DFT results

Q: What does r²SCAN give for a (010)-oriented surface of tungsten molybdenum vanadium oxide (W₂MoVO₈) (Cmmm, No. 65) (6.8 Å film) (remark: doubtful)?
A: The average DOS within approximately ±0.2 eV of the Fermi level is 0.262 states/eV per atom, the spin polarization around the Fermi energy is -32.93 % and the largest atomic spin magnetic moment is 1.718 μ_B.

Task: estimate the optB88-vdW result for BaCaMn₄Bi₄ intermetallic (Pm, No. 6) (remark: not the ground state).
Answer: net spin moment 1.54 Bohr magnetons per atom

Q: What does r²SCAN give for MgTiFe₄ intermetallic (F4̄3m, No. 216) (remark: doubtful)?
A: The average DOS within approximately ±0.4 eV of the Fermi level is 0.794 states/eV per atom, the spin polarization around the Fermi energy is -48.79 % and the largest atomic spin magnetic moment is 2.521 μ_B.

Task: estimate the r²SCAN result for radium iridium platinum selenide (RaIrPtSe₆) (P312, No. 149).
Answer: density ρ 6.734 g/cm^3, mean nearest-neighbour distance 2.564 angstrom, cell parameter a 6.412 angstrom, length of lattice vector c 7.530 angstrom and Se–neighbour distance averaged over the 2 closest atoms 2.469 angstrom

Task: estimate the r2SCAN-L result for a neutral N vacancy (next to 2 N, 3 Ti and 3 Zr) in HfZr2TiN4 (P3m1) (32-atom cell, from the pure elements) (remark: doubtful: it includes the strain energy of another functional's geometry).
Answer: defect formation energy 3.22 eV

Q: What does MACE-MPA-0 (machine-learned potential) give for a neutral vacancy on the Se sublattice in palladium silver selenide (Pd₂AgSe₄) (Fd3̄m, No. 227) (56-atom cell, from the pure elements)?
A: The defect formation energy is 1.11 eV.

Task: estimate the r²SCAN result for a (100)-oriented surface of zirconium cobalt germanide (ZrCoGe) (P4/nmm, No. 129) (13.3 Å film).
Answer: work function 3.83 eV

Q: What does GGA-PBEsol give for the (100) surface of SrLa2Sn2 (P4/mbm) (13.5 Å film)?
A: The average DOS within approximately ±0.2 eV of the Fermi level is 0.878 states/eV per atom.

Q: What does GGA-PBEsol give for iron rhodium sulfide (FeRh₂S₄) (Fd3̄m, No. 227)?
A: The ΔEf is -0.53 eV/atom.

Q: What does GGA-PBEsol give for Ag substituting for Pb (site 2 of 3) in Pb3TiO5 (P21) (16.7% Ag) (remark: doubtful: it relaxed to a cell whose proportions differ from the given one's by over 8%)?
A: The total spin magnetic moment of the cell is 1 μ_B and the largest atomic spin magnetic moment is 0.393 μ_B.

Task: estimate the DD-r2SCANH result for I incorporated on the Cl sublattice (site 1 of 2) in silver lead tin chloride (Ag₂PbSnCl₆) (R3, No. 146) (1 in 24).
Answer: calculated width of the largest electronic gap close to EF 4.479 eV and calculated highest occupied to lowest unoccupied eigenvalue gap 4.479 eV

Q: What does GGA-PBEsol give for Cu incorporated on the Fe sublattice in silver iron gallium telluride (AgFe₂GaTe₄) (I4̄2m, No. 121) (1 in 8) (remark: doubtful: the moment doesn't fit the electron count, so bands are partly filled on this k-mesh)?
A: The average DOS within approximately ±0.4 eV of the Fermi level is 0.653 states/eV per atom, the spin polarization around the Fermi energy is -6.90 %, the total spin magnetic moment of the cell is 3.827 μ_B and the largest atomic spin magnetic moment is 2.936 μ_B.

Q: What does HSE give for a (110)-oriented surface of V₃Cr intermetallic (P4/mmm, No. 123) (8.2 Å film)?
A: The work function is 4.88 eV.

Q: What does optB86b-vdW give for Al incorporated on the Mo sublattice in a sheet of niobium molybdenum sulfide (NbMoS₄) (under +4% of biaxial strain in its plane, 16.7% Al)?
A: The average DOS within approximately ±0.4 eV of the Fermi level is 0.451 states/eV per atom.

Q: What does MACE-MPA-0 (machine-learned potential) give for double perovskite Ba₂NiMoO₆?
A: The atomic volume is 13.7 A^3/atom.
In experiments on Ba2NiMoO6 (Fm-3m), the volume is 13.03 Å³/atom (diffraction).

Q: What does r²SCAN give for a (100)-oriented surface of BaPdInSn₂ intermetallic (I4mm, No. 107) (7.3 Å film)?
A: The surface formation energy is 0.68 J m-2.

Task: estimate the LDA result for a neutral In-on-Te antisite in InTe (Fm-3m) (32-atom cell, In-rich) (remark: doubtful: it includes the strain energy of another functional's geometry).
Answer: defect formation energy 0.18 eV

Q: What does mTASK give for Fe substituting for Pd in PdIn (Pm-3m) (6.25% Fe)?
A: The average DOS within approximately ±0.4 eV of the Fermi level is 0.308 states/eV per atom, the spin polarization around the Fermi energy is -4.66 % and the largest atomic spin magnetic moment is 3.000 μ_B.

Task: estimate the PBEsol+DMFT result for magnesium cobalt phosphide (MgCo₂P₂) (I4/mmm, No. 139).
Answer: maximum PM-phase persistent d-shell moment 0.155 μ_B and highest instantaneous on-site magnetic moment of the d electrons 1.337 μ_B

Task: estimate the AM05 result for neutral La on the Mg site in MgLaPd intermetallic (P6̄2m, No. 189) (27-atom cell).
Answer: average DOS within approximately ±0.4 eV of the Fermi level 0.775 states/eV per atom

Q: What does r²SCAN give for the (100) surface of Sc5GeTe4 (I4/m) (9.1 Å film)?
A: The surface formation energy is 0.82 J m-2.

Q: What does r²SCAN give for a (101̄0)-oriented surface of WNi₂ intermetallic (P6/mmm, No. 191) (10.5 Å film)?
A: The average DOS within approximately ±0.2 eV of the Fermi level is 0.877 states/eV per atom.

Task: estimate the r²SCAN result for a neutral vacancy on the Se sublattice (site 2 of 3) in Pb₅SSe₃Te (Cm, No. 8) (30-atom cell).
Answer: calculated width of the largest electronic gap close to EF 0.480 eV and calculated highest occupied to lowest unoccupied eigenvalue gap 0.480 eV

Q: What does GGA-PBEsol give for W₂Cu₃Pt₉Ni₂ intermetallic (Fmm2, No. 42)?
A: The atomic volume is 13.9 A^3/atom.